Computed values

B2NP (P-6m2, hexagonal) / HSE06@PBE / calculated smallest direct gap 0.759 eV
SnSi2Ge3 (Imm2, orthorhombic), under uniaxial strain of +1% in the [001] direction / GW (G₀W₀@PBE) / calculated smallest direct gap 1.018 eV
GaAlO3 (R32, rhombohedral), (0001) biaxial strain, ε∥ = +2%, ε⊥ = 0 / HSE06@PBE / calculated smallest direct gap 5.351 eV [experiment: GaAlO3 (alloy, R-3c): band gap = 6.45 eV (film, XPS energy-loss onset)]
4H-zinc sulphide / GW (G₀W₀@PBE) / calculated smallest direct gap 3.372 eV [experiment: band gap = 3.85 eV (4H)]
ordered Sn0.5Ge0.5O2 (Pmn21, orthorhombic), +2% uniaxial deformation along [100], cell otherwise fixed / PBE0@PBE / calculated smallest direct gap 3.202 eV
SiO2 (P6422), +1.6% biaxial strain in the (0001) plane / GW (G₀W₀@PBEsol) / calculated smallest direct gap 8.929 eV [experiment: unstrained SiO2 (P42/mnm): optical gap = 8.75 eV (single crystal, 290 K, optical absorption threshold)]
YGaN2 (R-3m, rhombohedral) / GW (G₀W₀@PBE) / calculated smallest direct gap 2.766 eV
Cs2Pb2Cl3Br3 (P-4m2), at 1 GPa / HSE06 hybrid DFT / calculated smallest direct gap 2.166 eV [experiment: CsPbBr1.5Cl1.5 (alloy, Pnma) at ambient pressure: band gap = 2.6 eV (diffuse reflectance)]
InAlS3 (R-3c, rhombohedral) / HSE06@PBE / calculated smallest direct gap 2.010 eV
ZrTiSeS3O2, sheet, isotropic in-plane strain of +2% / HSE06 hybrid DFT / calculated smallest direct gap 1.877 eV
SnZrSSe3 (P3m1, trigonal) / PBE0 / calculated smallest direct gap 2.311 eV
ordered CaZr0.5Ti0.5O3 (I4/m, tetragonal), in the Sr2ZrTiO6 lattice / HSE06 hybrid DFT / calculated smallest direct gap 4.203 eV
ordered InP0.5Sb0.5 (P-4m2, tetragonal), in the In2AsSb lattice / HSE06 hybrid DFT / calculated smallest direct gap 0.261 eV
ordered Zn0.75Hg0.25Te (R3m, rhombohedral) / rev-vdW-DF2 / calculated smallest direct gap 0.180 eV
ordered Sc0.25Ga0.25Al0.5N (Cm, monoclinic), under uniaxial strain of -4.5% in the [010] direction / r2SCAN meta-GGA / calculated smallest direct gap 3.749 eV
ordered Sn0.25Ge0.25Si0.5O2 (Immm, orthorhombic), +2% uniaxial deformation along [100], cell otherwise fixed / LAK / calculated smallest direct gap 3.119 eV
ordered Si0.5Ge0.5 (R-3m, rhombohedral), under biaxial strain of -1% in the (11-20) plane / GFN1-xTB (tight binding) (remark: doubtful: the gap is so narrow that the bands may be crossed or inverted) / calculated smallest direct gap 0.874 eV
vacancy-ordered double perovskite cesium tin(IV) chloride, under biaxial strain of +1.5% in the (001) plane / GW (G₀W₀@PBE) / calculated smallest direct gap 5.251 eV [experiment: unstrained Cs2SnCl6 (vacancy-ordered double perovskite, Fm-3m): band gap = 3.9 eV]
ordered WS0.5Se1.5 (P-3m1, trigonal) / optB88-vdW / calculated smallest direct gap 1.425 eV
Pt3TeS2Se3, sheet / WC / calculated smallest direct gap 1.536 eV
titania (Pnma, orthorhombic) / GFN1-xTB (tight binding) (remark: doubtful: it relaxed to a cell whose proportions differ from the given one's by over 8%) / calculated smallest direct gap 2.128 eV [experiment: TiO2 (anatase, I41/amd): smallest direct gap = 3.5 eV]
Na2Li2OSe (R-3m) / HSE06@PBE / calculated smallest direct gap 2.185 eV
rock-salt rubidium iodide (Fm-3m, cubic), at a pressure of 4.5 GPa / PBE0@PBE / calculated smallest direct gap 6.090 eV [experiment: RbI (rocksalt, Fm-3m) at ambient pressure: band gap = 6.1 eV]
MgSnO2 (P4mm), at 2 GPa / r²SCAN+D3(BJ) / calculated smallest direct gap 2.201 eV
YScAl2N4 (Pmm2, orthorhombic) / DFT (PBE) / calculated smallest direct gap 0.963 eV
WO2 (P63/mmc) / HSE06+D3(BJ) / calculated smallest direct gap 2.272 eV
ordered Sc0.5In0.5N (R-3m, rhombohedral) / GW (G₀W₀@PBE) / calculated smallest direct gap 3.006 eV
ordered ScIn0.5Al0.5O3 (P-6m2, hexagonal) / DFT (PBEsol) / calculated smallest direct gap 2.715 eV
Ga4PAsSb2 (Pm), +2.4% uniaxial strain along [100] / r2SCAN meta-GGA / calculated smallest direct gap 0.399 eV
tungsten disulphide (P63/mmc, hexagonal), under uniaxial strain of +3% in the [11-20] direction / DFT (PBEsol) / calculated smallest direct gap 1.649 eV [experiment: unstrained WS2 (P63/mmc): smallest direct gap = 1.97 eV (spectroscopic ellipsometry)]
MgSn5O6 (P4mm, tetragonal), under biaxial strain of -1.5% in the (001) plane / r²SCAN+D3(BJ) / calculated smallest direct gap 1.602 eV
AgBiO2 (P4mm, tetragonal) / DFT (PBE) (remark: doubtful: the gap is so narrow that the bands may be crossed or inverted) / calculated smallest direct gap 0.616 eV